We ran PBEsol on SnHgPb2S4 (space group Pmm2) (remark: without LO-TO splitting) and found that its top zone-centre optical mode is 231 1/cm. When Cs2H2FI3 (space group Fmm2) is calculated with PBEsol (remark: without LO-TO splitting), the top zone-centre optical mode is 3051 1/cm. We ran r2SCAN on GaHg2Y3 (space group P4/mmm) (lattice fixed to that of Y3Au2Ga) (remark: without LO-TO splitting) and found that its top zone-centre optical mode is 171 1/cm. When BiY2O2 (space group I4/mmm) is calculated with MACE-MPA-0 (machine-learned potential) (remark: without LO-TO splitting), the top zone-centre optical mode is 500 1/cm. When Al4Ba3O9 (space group R-3m) is calculated with r2SCAN (remark: without LO-TO splitting), the top zone-centre optical mode is 714 1/cm. When CaCsP (space group P4/nmm) is calculated with r2SCAN (remark: without LO-TO splitting), the top zone-centre optical mode is 244 1/cm. We ran PET-OMat-S (machine-learned potential) on SbGa4As5 (space group R3m) (remark: without LO-TO splitting) and found that its top zone-centre optical mode is 252 1/cm. We ran HSE06 on CuMgAgS2 (space group Pccm) (external pressure of 1.5 GPa) (remark: without LO-TO splitting) and found that its top zone-centre optical mode is 390 1/cm. When AgNi2VS4 (space group P-42m) is calculated with PBEsol (remark: without LO-TO splitting), the top zone-centre optical mode is 446 1/cm. We ran r²SCAN+D3(BJ) on Sb2S2Se (space group R-3m) (-0.75% biaxial strain in the (0001) plane) (remark: without LO-TO splitting) and found that its top zone-centre optical mode is 287 1/cm. We ran HSE06 on Sc2FeRuIn2 (space group Amm2) (+3.6% uniaxial strain along [100], other dimensions held) (remark: without LO-TO splitting) and found that its top zone-centre optical mode is 282 1/cm. When Al2FeMn (space group P4/mmm) ((100)-plane biaxial strain: +1%) is calculated with MACE-MPA-0 (machine-learned potential) (remark: without LO-TO splitting), the top zone-centre optical mode is 310 1/cm. When Bi2Cd2NaK (space group P4mm) (lattice fixed to that of KNaMg2Bi2) is calculated with HSE06 (remark: without LO-TO splitting), the top zone-centre optical mode is 138 1/cm. We ran r2SCAN on NiAs-type SnAu (ε_biax = +2.4% in the (0001) plane, all other strains zero) (remark: without LO-TO splitting) and found that its top zone-centre optical mode is 152 1/cm. When Cu2AgPSe4 (space group I-42m) is calculated with vdW-DF-cx (remark: without LO-TO splitting), the top zone-centre optical mode is 347 1/cm. We ran HSE06 on WH (space group P63/mmc) (remark: without LO-TO splitting) and found that its top zone-centre optical mode is 1061 1/cm. We ran MACE-MPA-0 (machine-learned potential) on V3Al (space group Pm-3n) (+1.5% uniaxial strain along [110], other dimensions held) (remark: doubtful: the cells may differ in a second way, such as a distortion that only some of them made, so their differences needn't come from the stated change; without LO-TO splitting) and found that its top zone-centre optical mode is 292 1/cm. We ran PBEsol on IrRhZnGa (space group F-43m) (+3% biaxial strain in the (110) plane) (remark: without LO-TO splitting) and found that its top zone-centre optical mode is 226 1/cm. We ran HSE06 on Fe2Sr2OS2H2 (space group I4/mmm) (remark: without LO-TO splitting) and found that its top zone-centre optical mode is 946 1/cm. When Mg2BaAs2O8 (space group R-3) (external pressure of 1.5 GPa) is calculated with r²SCAN+D4 (remark: without LO-TO splitting), the top zone-centre optical mode is 918 1/cm. When Zn2MgGe3As6 (space group C2) (lattice fixed to that of Zn2CdGe3As6) is calculated with r2SCAN (remark: without LO-TO splitting), the top zone-centre optical mode is 327 1/cm. When MoTa7 (space group Cmmm) ((010)-plane biaxial strain: -2.4%) is calculated with PBEsol (remark: without LO-TO splitting), the top zone-centre optical mode is 213 1/cm. We ran PBEsol on InTi2Hf3 (space group Cmmm) (external pressure of 6 GPa) (remark: without LO-TO splitting) and found that its top zone-centre optical mode is 228 1/cm. When In2Ir2B (space group Immm) (external pressure of 1.5 GPa) is calculated with PBEsol (remark: without LO-TO splitting), the top zone-centre optical mode is 634 1/cm. We ran r2SCAN on Cd3Mg2S2Se3 (space group R3m) (lattice fixed to that of Mg2Zn3S2Se3) (remark: without LO-TO splitting) and found that its top zone-centre optical mode is 432 1/cm. We ran SevenNet-0 (machine-learned potential) on Cu2TiSi (space group F-43m) (remark: without LO-TO splitting) and found that its top zone-centre optical mode is 239 1/cm. We ran r2SCAN on Ni3CoLa4Ca2 (space group Cm) ((001)-plane biaxial strain: -1%) (remark: without LO-TO splitting) and found that its top zone-centre optical mode is 174 1/cm. When Cu3HfS4 (space group I-42m) is calculated with PET-MAD-S 1.6 (machine-learned potential) (remark: without LO-TO splitting), the top zone-centre optical mode is 371 1/cm. When PbSrTeO6 (space group P312) is calculated with MACE-MPA-0+D3(BJ) (machine-learned potential) (remark: without LO-TO splitting), the top zone-centre optical mode is 639 1/cm. When ScCeSi (space group I4/mmm) (ε_biax = -3% in the (001) plane, all other strains zero) is calculated with SevenNet-0 (machine-learned potential) (remark: without LO-TO splitting), the top zone-centre optical mode is 251 1/cm. We ran PBEsol on AlGa3NSb3 (space group Pmm2) (remark: without LO-TO splitting) and found that its top zone-centre optical mode is 343 1/cm. In the lab, unstrained LuVO4 (I41/a) shows a highest zone-centre phonon of 830 cm⁻¹ (Raman). When scheelite-type LuVO4 (space group I41/a) (+2.4% biaxial strain in the (110) plane) is calculated with PBEsol (remark: without LO-TO splitting), the top zone-centre optical mode is 831 1/cm.